r2SCAN meta-GGA predicts that LiCuAl2 [Fm-3m] has a bulk modulus of 89 GPa.
HSE06 hybrid DFT predicts that Hf1 O4 Pb2 [P4₂/mbc, #135] has a theoretical smallest valence-to-conduction band separation at the same k-point of 3.32 eV and a theoretical electronic band gap Eg with SOC included of 3.13 eV.
r2SCAN+rVV10 predicts that the Br23 Cs8 Pb8 Tl1(011) surface [Cm, #8] has an E_surf of 0.21 J m-2.
r2SCAN meta-GGA gives C4 N1 Nb5 [I4/m, #87] a volume of 11.2 Å³/atom.
r2SCAN+rVV10 gives I1 O2 Sn2 [I4/mmm, #139] a net magnetic moment μ of 0.00 μB/atom.
RPBE predicts that the Cs3 In1 O3(111̄) surface [P2₁/c, #14] (remark: relaxed again to an a axis 6% longer than its try's) has an energy of hydrogen adsorption with the revised Perdew–Burke–Ernzerhof (RPBE) functional of -0.63 eV.
r2SCAN+U gives Ca2 Co1 Mo1 O6 [P2₁/c, #14] a volumetric mass density of 4.76 g/cm³ and an energy relative to competing phases of 4 meV/atom.
derived from a search for surface states (r2SCAN+rVV10) predicts that ordered Mg₀.₁₂₅Cd₀.₈₇₅Te [F4̄3m, #216] has a surface-to-bulk band gap ratio (semilocal DFT) of 99 %.
r2SCAN meta-GGA gives Ni3Ge5Si [P3m1] a formation enthalpy of -0.14 eV atom⁻¹.
r2SCAN meta-GGA predicts that N3 Na1 Zr2 [P6₃/mmc, #194] has a formation enthalpy of -1.59 eV atom⁻¹.
GGA-PBEsol gives ZrGaAl2 [P4/mmm] a shear modulus of 55 GPa and an elastic modulus of 142 GPa.
HSE06 hybrid DFT gives Ba₃(BO₃)₂ (barium orthoborate) [R3̄c, #167] a theoretical smallest valence-to-conduction band separation at the same k-point of 6.07 eV and a theoretical electronic band gap Eg with SOC included of 6.02 eV.
r2SCAN+rVV10 gives Cs1 Cu1 S2 Se1 Ti1 [P2₁, #4] a bulk modulus of 22 GPa.
HSE06+D3 gives Cu1 In1 P4 Si2 [I4̄2m, #121] a net magnetic moment μ of 0.00 μB/atom.
r2SCAN meta-GGA gives Al2 Cu1 Na1 S4 [Pc, #7] a formation enthalpy of -1.16 eV atom⁻¹.
r2SCAN meta-GGA gives Mo1 Ni2 P4 W1 [Pmmn, #59] a formation enthalpy of -0.57 eV atom⁻¹.
r2SCAN+rVV10 predicts that the H₂SiCO(011) surface [I2₁2₁2₁, #24] (remark: may be polar) has an E_surf of 1.51 J m-2.
r2SCAN meta-GGA gives Nb1 Pd2 Rh1 [I4/mmm, #139] a volumetric mass density of 11.29 g/cm³, an energy relative to competing phases of 66 meV/atom, a cohesive energy of 5.44 eV atom⁻¹ and a DOS at the Fermi level of 0.46 per eV per atom.
HSE06+D3 gives Ca1 Cd2 Cl1 H1 Hg2 O5 [P6₃mc, #186] a formation enthalpy of -1.23 eV atom⁻¹.
r2SCAN meta-GGA gives O7 Sc3 Y2 [C2/m, #12] a shear modulus of 104 GPa and an elastic modulus of 263 GPa.
r2SCAN+rVV10 gives KCuSnTe2 [Pnma] a volumetric mass density of 5.00 g/cm³, an energy relative to competing phases of 83 meV/atom and a cohesive energy of 3.16 eV atom⁻¹.
RPA, on RPBE's structures gives the Ga1 N2 Ti4(001) surface [Cmcm, #63] a RPA adsorption energy of CO of -1.91 eV.
r2SCAN+rVV10 gives the Mg3 N4 W1(010) surface [Pm, #6] (remark: a learned potential puts a cut that couldn't be used 0.30 J/m² lower) an ionization energy (IE) calculated with a semilocal XC functional of 5.65 eV and a χ (semilocal DFT) of 2.10 eV.
r2SCAN+rVV10 gives As2 Ca3 Cd2 Se2 [R3̄m, #166] a bulk modulus of 55 GPa.
r2SCAN meta-GGA predicts that B2 H1 Te1 Ti4 W1 [I4/mcm, #140] has a volumetric mass density of 7.72 g/cm³, a cohesive energy of 5.53 eV atom⁻¹ and a DOS at the Fermi level of 0.278 per eV per atom.
r2SCAN meta-GGA gives the (101̄) surface of Na₂CeO₃ (sodium cerate) [C2/m, #12] an E_surf of 0.60 J m-2.
Experimentally, Pr2NiO4 (Cmce) has a volume of 13.16 Å³/atom (diffraction). r2SCAN meta-GGA gives K2NiF4-type Pr₂NiO₄ a volume of 13.1 Å³/atom.
r2SCAN+U predicts that Cr1 O48 Ti23 [P1, #1] has a bulk modulus of 197 GPa.
r2SCAN meta-GGA gives the (001) surface of Tc3Ge2As [P212121] a r2SCAN energy change on adsorption of H₂O without dissociation of -0.84 eV.
HSE06 hybrid DFT predicts that MgB₄ (magnesium tetraboride) [Pnma, #62] has a theoretical bandgap of 0.67 eV.
r2SCAN+rVV10 gives the Al1 Ba1 N1 O1(001) surface [Cmce, #64] an ionization energy (IE) calculated with a semilocal XC functional of 3.56 eV and a χ (semilocal DFT) of 1.14 eV.
r2SCAN meta-GGA predicts that Cs1 Si8 Y6 [Immm, #71] has a volume of 24.4 Å³/atom.